First-principles data

compound & space group & case & method & remark & result & experiment \\
\hline
intermetallic Ca$_{3}$YPt$_{4}$ & I4/mmm & under uniaxial strain of +1.5% in the [001] direction, other dimensions fixed & optB88-vdW & - & density of states within about 0.2 eV of the Fermi level 0.312 states/eV per atom & - \\
CdNbF$_{6}$ (cadmium niobium fluoride) & Fm$\bar{3}$m & - & PBEsol & doubtful: the average over energy may be far from the value at the Fermi level itself, and can even change the other way & density of states within about 0.2 eV of the Fermi level 1.951 states/eV per atom & - \\
La$_{4}$NiPdN$_{4}$ (lanthanum nickel palladium nitride) & Cmmm & +3.6% biaxial strain parallel to (001) & PBEsol & - & density of states within about 0.2 eV of the Fermi level 0.233 states/eV per atom; energy relative to the unstrained cell 31.79 meV/atom; mean in-plane stress, positive in tension 7.838 GPa & - \\
Ni$_{5}$CuSb$_{2}$ (nickel copper antimonide) & R$\bar{3}$m & - & SOGGA & - & density of states within about 0.2 eV of the Fermi level 0.573 states/eV per atom & - \\
intermetallic Rh$_{3}$Al$_{4}$ & R$\bar{3}$m & - & LDA & - & density of states within about 0.2 eV of the Fermi level 0.477 states/eV per atom & - \\
Cd$_{4}$SSe$_{2}$Te & P4/mmm & - & LDA & - & density of states within about 0.2 eV of the Fermi level 0.300 states/eV per atom & - \\
HfWV$_{2}$Si$_{4}$ (hafnium tungsten vanadium silicide) & Pmm2 & - & HSE06 & - & density of states within about 0.2 eV of the Fermi level 0.411 states/eV per atom & - \\
intermetallic CoPt$_{2}$Pd$_{2}$ & I4/mmm & P = 10 GPa & v2-sregTM & - & density of states within about 0.2 eV of the Fermi level 1.165 states/eV per atom; spin polarisation near the Fermi level -21.07 %; largest spin moment on one atom 2.006 μB & - \\
intermetallic Ag$_{3}$Cu$_{4}$ & I4/mmm & - & r²SCAN & - & density of states within about 0.2 eV of the Fermi level 0.291 states/eV per atom & - \\
CuO & Fm-3m & - & LDA+U & - & density of states within about 0.2 eV of the Fermi level 0.629 states/eV per atom; mean Fermi velocity 5.269 10⁵ m/s; shear modulus (Hill average) 33.72 GPa; Young's modulus (Hill average) 96.38 GPa; elastic constant C11 245.8 GPa; elastic constant C12 217.1 GPa & CuO (C2/c): shear modulus = 47 GPa (polycrystal, measured elastic data extrapolated to full density), Young's modulus = 125 GPa (polycrystal, measured elastic data extrapolated to full density) \\
MnCoNbSi2 & I-4m2 & at the lattice parameters of MnCoZrSi2 & PBEsol & - & density of states within about 0.2 eV of the Fermi level 1.003 states/eV per atom; spin polarisation near the Fermi level -47.11 %; largest spin moment on one atom 1.403 μB; magnetocrystalline anisotropy (positive for an easy axis) -0.018 meV/atom; magnetocrystalline anisotropy per volume (positive for an easy axis) -0.215 MJ/m³; orbital moment of the most magnetic element 0.021 μB & - \\
MnFeRhGe (manganese iron rhodium germanide) & F$\bar{4}$3m & -2.4% (111) biaxial strain, out-of-plane dimension fixed & HISS & doubtful: the run may have ended in a false, metastable or unconverged electronic or spin state & density of states within about 0.2 eV of the Fermi level 0.380 states/eV per atom; spin polarisation near the Fermi level -46.90 %; largest spin moment on one atom 3.872 μB & - \\
Mg$_{3}$PtGa$_{3}$Ge$_{2}$ (magnesium platinum gallium germanide) & P$\bar{6}$2m & - & PBEsol & - & density of states within about 0.2 eV of the Fermi level 0.171 states/eV per atom & - \\
intermetallic AuSn$_{2}$Bi & P2$_{1}$/m & - & r²SCAN & doubtful: it relaxed to a cell whose proportions differ from the given one's by over 8% & density of states within about 0.2 eV of the Fermi level 0.421 states/eV per atom & - \\
Hf$_{4}$Si$_{2}$AsS & P$\bar{6}$m2 & - & r²SCAN & - & density of states within about 0.2 eV of the Fermi level 0.317 states/eV per atom & - \\
NbPt3 & Pmmn & +1% biaxial strain in the (100) plane, other dimensions held & WC & - & density of states within about 0.2 eV of the Fermi level 0.609 states/eV per atom & - \\
Mn$_{2}$Co$_{3}$NiAu$_{2}$N & Fmm2 & - & HSE06 & - & density of states within about 0.2 eV of the Fermi level 0.358 states/eV per atom; spin polarisation near the Fermi level -40.73 %; largest spin moment on one atom 3.693 μB & - \\
intermetallic Rh$_{3}$Pt$_{4}$ & Immm & uniaxial [001] strain of +1.2% & r²SCAN & - & density of states within about 0.2 eV of the Fermi level 1.733 states/eV per atom; energy relative to the unstrained cell 1.696 meV/atom; uniaxial stress, positive in tension 2.858 GPa & - \\
CaScSb$_{2}$ (calcium scandium antimonide) & I4/mmm & +1.2% biaxial strain parallel to (001) & HSE06 & - & density of states within about 0.2 eV of the Fermi level 0.569 states/eV per atom; energy relative to the unstrained cell 2.260 meV/atom; mean in-plane stress, positive in tension 1.062 GPa & - \\
intermetallic CoNiCuAl & P4mm & lattice fixed to that of RuNiCuAl & vdW-DF-cx & - & density of states within about 0.2 eV of the Fermi level 1.117 states/eV per atom; mean Fermi velocity 2.176 10⁵ m/s; spin polarisation near the Fermi level -65.49 %; largest spin moment on one atom 1.659 μB & - \\
Sr$_{2}$VPtO$_{6}$ (strontium vanadium platinum oxide) & Fm$\bar{3}$m & - & WC & doubtful & density of states within about 0.2 eV of the Fermi level 0.516 states/eV per atom & - \\
intermetallic InGa$_{2}$ & I4/mmm & - & LDA & - & density of states within about 0.2 eV of the Fermi level 0.402 states/eV per atom; mean Fermi velocity 13.59 10⁵ m/s & - \\
intermetallic HfIr$_{5}$Al$_{4}$ & P4/mmm & uniaxial [001] strain of +1.5% & r²SCAN & - & density of states within about 0.2 eV of the Fermi level 0.179 states/eV per atom; energy relative to the unstrained cell 2.910 meV/atom; uniaxial stress, positive in tension 4.355 GPa & - \\
Pd$_{5}$Mn$_{2}$Sb (palladium manganese antimonide) & I4/mmm & - & r²SCAN & not the ground state & density of states within about 0.2 eV of the Fermi level 0.407 states/eV per atom; spin polarisation near the Fermi level 4.74 %; largest spin moment on one atom 4.101 μB & - \\
HfNbSe3Te & P3m1 & - & HSE06 & - & density of states within about 0.2 eV of the Fermi level 0.412 states/eV per atom & - \\
Pt$_{2}$S$_{3}$ (platinum sulfide) & R$\bar{3}$m & P = 3 GPa & GFN1-xTB (tight binding) & - & density of states within about 0.2 eV of the Fermi level 0.270 states/eV per atom & - \\
Zn$_{4}$HgSeTe$_{4}$ & I4mm & - & PBEsol & - & density of states within about 0.2 eV of the Fermi level 0.269 states/eV per atom & - \\
intermetallic Rh$_{8}$Cu & I4/mmm & +4.5% shear, axes [001] and [100] & PBEsol & - & density of states within about 0.2 eV of the Fermi level 1.665 states/eV per atom; energy relative to the unstrained cell 13.92 meV/atom; shear stress 7.333 GPa & - \\
GeC & P3m1 & -2% biaxial strain parallel to (0001) & GFN1-xTB (tight binding) & doubtful: it relaxed to a cell whose proportions differ from the given one's by over 8% & density of states within about 0.2 eV of the Fermi level 0.206 states/eV per atom; energy relative to the unstrained cell 12.78 meV/atom; mean in-plane stress, positive in tension -7.987 GPa & - \\
VRhAuZn & I-4m2 & - & PBEsol & - & density of states within about 0.2 eV of the Fermi level 0.845 states/eV per atom; mean Fermi velocity 2.069 10⁵ m/s; spin polarisation near the Fermi level 71.62 %; largest spin moment on one atom 1.049 μB & - \\
GeTa$_{2}$Se$_{4}$ & C2/m & - & r²SCAN & - & density of states within about 0.2 eV of the Fermi level 0.404 states/eV per atom & - \\
intermetallic ZrPt$_{6}$Ag & P4/mmm & - & MS-PBEl & - & density of states within about 0.2 eV of the Fermi level 0.828 states/eV per atom & - \\